monoclinic Pb$_{3}$Be$_{3}$S$_{2}$Se$_{4}$ (#8), uniaxial [010] strain of -0.75%
functional: r²SCAN
a: 15.24 Å
cell length b: 3.811 Å
lattice parameter c: 10.35 Å
density: 5.682 g/cm^3
average distance from each atom to its closest neighbor: 2.333 Å
shortest Pb–X distance (X in the first shell): 2.682 Å

ScPd2Ga (Cmcm)
functional: HSE12s
calculated E$_{g}$: 0.00 eV

monoclinic Rb$_{2}$Na$_{3}$Br$_{5}$ (#12), uniaxial [001] strain of +1%
functional: B1WC
calculated E$_{g}$: 5.12 eV

monoclinic Cr$_{3}$Te$_{4}$ (#12)
functional: BEEF-vdW
total magnetic moment per atom: 1.41 Bohr magnetons per atom
lab value: saturation moment per atom = 0.986 μB (monoclinic)

rhombohedral RhCo$_{4}$NiGa$_{2}$ (#166)
functional: r²SCAN
formation energy per atom: -0.10 eV/atom

trigonal Pb$_{5}$ZnSTe$_{5}$ (#156)
functional: HSE
formation energy per atom: -0.35 eV/atom

cubic MgSn$_{3}$N$_{4}$ (#221)
functional: HSE
bulk modulus K: 174 GPa

trigonal zinc antimonate (#162)
functional: PET-OMat-S (machine-learned potential)
second-order elastic constant C$_{44}$: 33.39 GPa
isotropic Poisson ratio (VRH): 0.320
aggregate compressional wave velocity V$_{P}$: 5.474 km s⁻¹
polycrystalline shear wave velocity: 2.818 km s⁻¹
θ$_{D}$ from the mean sound velocity: 408.3 K
lab value: ZnSb2O6 (tetragonal trirutile, P42/mnm): Debye temperature = 539 K (ceramic, calorimetric, heat capacity)

monoclinic SnIBr$_{2}$ (#12), (001) plane strained biaxially by -3%
functional: GW (G0W0@r2SCAN)
calculated E$_{g}$: 4.10 eV

tetragonal MgPd$_{4}$Ag$_{4}$ (#139)
functional: LAK
calculated E$_{g}$: 0.00 eV

TaMoRuCo5 (Pmm2)
functional: r²SCAN
a: 3.616 Å
cell length b: 3.649 Å
lattice parameter c: 7.255 Å
density: 11.67 g/cm^3
average distance from each atom to its closest neighbor: 2.529 Å

hexagonal Ni$_{3}$In (#194), uniaxial [0001] strain of -1.6%
functional: r²SCAN
volume per atom: 12.6 Å³ per atom

NpNi2Sn2 (I4/mmm)
functional: PBEsol+SOC
near-Fermi-level density of states (DOS, window half-width ≈ 0.4 eV): 1.694 states/eV per atom
max. atomic spin moment m$_{s}$: 3.444 Bohr magnetons
maximum absolute local orbital moment: 3.756 Bohr magnetons

Cu2CdSnSe4 (Aem2)
functional: PET-OMAD-S (machine-learned potential)
Voigt–Reuss–Hill shear modulus: 16.34 GPa
polycrystalline Young's modulus (Hill): 44.72 GPa
largest normal-mode wavenumber at the simulation cell's Brillouin-zone center: 222.5 cm^-1
E − E(I$\bar{4}$ ordering): 53.91 meV atom⁻¹
isotropic Poisson ratio (VRH): 0.369
aggregate compressional wave velocity V$_{P}$: 3.681 km s⁻¹

rhombohedral La$_{2}$NiVO$_{6}$ (#148), under 4.5 GPa pressure
functional: LDA
near-Fermi-level density of states (DOS, window half-width ≈ 0.2 eV): 0.490 states/eV per atom
spin polarization near the Fermi level: -97.99 %
max. atomic spin moment m$_{s}$: 1.278 Bohr magnetons

orthorhombic Mn$_{4}$Pt$_{2}$LiCu (#21)
functional: HSE
calculated E$_{g}$: 0.00 eV

WNb2O6 (C222)
functional: MACE-MPA-0 (machine-learned potential)
frequency of the lowest Γ-point optical mode (negative values denote imaginary frequencies): 41.38 cm^-1

hexagonal dipotassium disulfide (#189)
functional: r²SCAN
a: 8.510 Å
lattice parameter c: 5.840 Å
density: 1.936 g/cm^3
average distance from each atom to its closest neighbor: 2.655 Å
smallest separation between any potassium atom and another atom: 3.141 Å
lab value: a = 8.49, c = 5.84 Å (Na2O2 type, X-ray diffraction), density = 1.95 g/cm³

TiNbC (P-3m1), P-3m1 order with 25% unlike pairs
functional: HSE
near-Fermi-level density of states (DOS, window half-width ≈ 0.4 eV): 0.566 states/eV per atom

triclinic H$_{2}$InCl$_{5}$ (#1)
functional: SevenNet-l3i5+D3(BJ) (machine-learned potential)
formation energy per atom: -0.84 eV/atom

orthorhombic Sc$_{5}$AsTe$_{4}$ (#71)
functional: HSE
formation energy per atom: -1.33 eV/atom

trigonal Co$_{4}$Al$_{3}$Ni$_{3}$ (#156)
functional: GGA-PBEsol
near-Fermi-level density of states (DOS, window half-width ≈ 0.2 eV): 1.017 states/eV per atom
spin polarization near the Fermi level: -46.75 %
max. atomic spin moment m$_{s}$: 1.768 Bohr magnetons

AsInPbCl6 (P312)
functional: GGA-PBEsol
calculated minimum vertical band gap: 1.754 eV

monoclinic C$_{18}$H$_{10}$Cl$_{2}$Sb$_{2}$ (#14)
functional: rVV10
m$_{e}$*: 1.63 m0